DFT results

We ran r2SCAN+rVV10 on Ba2La2NiTe2O12 (space group R-3) and found that its theoretical largest eigenvalue gap in the neighborhood of the Fermi level is 2.535 eV and its theoretical gap between the highest occupied and lowest unoccupied levels is 2.535 eV. When the neutral Pt vacancy (V_Pt) (4-fold site) in Ca2RhPt3Ga4 (space group No. 115) (30-atom host supercell) is calculated with r2SCAN meta-GGA, the near-Fermi-level density of states (DOS, window half-width ≈ 0.4 eV) is 0.401 states/eV per atom. We ran r2SCAN+rVV10 on substitutional Ga on the Sn site (Ga_Sn) in Li2SnGeS4 (space group No. 8) (1-in-4 replacement) and found that its substitution energy is 0.79 eV. We ran r2SCAN meta-GGA on SrV2O6 (space group No. 12) and found that its volume is 13.0 Å³ per atom. Experimentally, SrV2O6 (Pnma) has a volume of 12.49 Å³/atom (diffraction). When Zn2CdHgSe4 (space group No. 121) is calculated with HSE06 hybrid DFT, the ΔH_f is -0.69 eV per atom. When the (100) surface of LaPt2Ge (space group Cmcm) (10.2 Å film) is calculated with HSE06 hybrid DFT, the vacuum work function is 3.65 eV. We ran r2SCAN+rVV10 on Zr substituting for Hf in HfTiP (space group P31m) (1 in 9) (remark: doubtful: it includes the strain energy of another functional's geometry) and found that its substitution energy is -0.27 eV. We ran DFT (PBEsol) on a neutral Pt vacancy (site 2 of 3) in La2Pt4ZnGa3 (space group P-4m2) (30-atom cell) and found that its near-Fermi-level density of states (DOS, window half-width ≈ 0.4 eV) is 0.600 states/eV per atom. When scheelite-type CaMoO4 (space group I41/a) is calculated with HISS, the theoretical largest eigenvalue gap in the neighborhood of the Fermi level is 5.563 eV and the theoretical gap between the highest occupied and lowest unoccupied levels is 5.563 eV. When it is measured, the band gap is 3.87 eV (powder, optical band gap). We ran r2SCAN+D3(BJ)-ATM on the (101) surface of ScV2Ga4 (space group I4/mmm) (4.0 Å film) and found that its theoretical VBM–CBM gap is 0.00 eV. When PtNi8 (space group No. 139) is calculated with EV93, the net spin moment is 0.63 μB/atom. We ran HSE06 hybrid DFT on ZrSSe (space group Pnma) and found that its theoretical largest eigenvalue gap in the neighborhood of the Fermi level is 1.529 eV and its theoretical gap between the highest occupied and lowest unoccupied levels is 1.529 eV. Measurements on ZrSSe (alloy, P-3m1) find a band gap of 1.32 eV (optical absorption). We ran r2SCAN+rVV10 on KAg2PSe4 (space group No. 121) and found that its hole eff. mass (directional harmonic avg.) is 0.424 m_0. We ran vdW-DF2 on substitutional Mg on the Ni site (Mg_Ni) in L12 Ni3Fe (space group No. 221) (1-in-24 replacement) (remark: doubtful) and found that its total spin moment m_s of the cell is 34.76 μB. We ran r2SCAN meta-GGA on substitutional Bi on the Si site (Bi_Si) in AlSiCN (space group No. 156) (1-in-18 replacement) and found that its substitution energy is 7.22 eV. When the LaInAl (11-20) surface (space group No. 187) (d_slab = 4.8 Å) is calculated with AM05, the vacuum work function is 3.42 eV. We ran HSE06 hybrid DFT on N substituting for O (next to 4 Sr) in Sr2Ru2O7 (space group I41/amd) (1 in 28) (remark: doubtful) and found that its total spin moment m_s of the cell is 25 μB. We ran HSEsol on a neutral Se vacancy (site 2 of 3) in Y6AsSe5 (space group C2/m) (36-atom cell) and found that its near-Fermi-level density of states (DOS, window half-width ≈ 0.4 eV) is 0.418 states/eV per atom. When Cr substituting for Rh in L12 TaRh3 (space group Pm-3m) (1 in 24) is calculated with HSE06 hybrid DFT, the near-Fermi-level density of states (DOS, window half-width ≈ 0.4 eV) is 0.356 states/eV per atom, the spin polarisation of the electronic states near the Fermi level is 1.60 % and the highest spin magnetic moment among all atomic sites is 3.350 μB. We ran HSE12s on Ni4Co8Pd3Pt (space group No. 156) and found that its theoretical VBM–CBM gap is 0.00 eV. We ran HSE06 hybrid DFT on Y2Se3S (space group No. 1) and found that its bulk modulus B is 66 GPa. We ran HSE06 hybrid DFT on the (110) surface of Ba2PN3 (space group Cmcm) (16.4 Å film) and found that its conduction band minimum below the vacuum level is 1.30 eV. We ran optB88-vdW on the neutral Al vacancy (V_Al) (next to 10 Al and 1 Ni) in RuNiAl12 (space group No. 38) (42-atom host supercell) and found that its near-Fermi-level density of states (DOS, window half-width ≈ 0.4 eV) is 0.371 states/eV per atom. When the neutral Zn vacancy (V_Zn) (site 1 of 2) in MgCdZn6O8 (space group No. 156) (32-atom host supercell) is calculated with HSE06 hybrid DFT, the theoretical largest eigenvalue gap in the neighborhood of the Fermi level is 1.655 eV, the theoretical gap between the highest occupied and lowest unoccupied levels is 0.304 eV, the total spin moment m_s of the cell is 2 μB and the highest spin magnetic moment among all atomic sites is 0.551 μB.